{"formula": "Sc3TlO", "sg": "Pm-3m, cubic", "xc": "LAK", "average DOS within approximately ±0.2 eV of the Fermi level [states/eV per atom]": 0.689}
{"formula": "coesite (SiO2)", "sg": "C2/c, monoclinic", "experimental value": "volume 11.38 Å³/atom (diffraction)", "xc": "r2SCAN meta-GGA", "atomic volume [A^3/atom]": 11.5}
{"formula": "wurtzite CdTe", "sg": "P63mc", "case": "+3% shear strain between [0001] and [11-20]", "experimental value": "unstrained CdTe (F-43m): electron mass 0.096 m_e (298 K, density-of-states)", "xc": "SCAN+rVV10", "electron band mass [m0]": 0.08}
{"formula": "Mg6Pd8SbAs", "sg": "P2/m, monoclinic", "xc": "MS-B86bl", "average DOS within approximately ±0.4 eV of the Fermi level [states/eV per atom]": 0.342}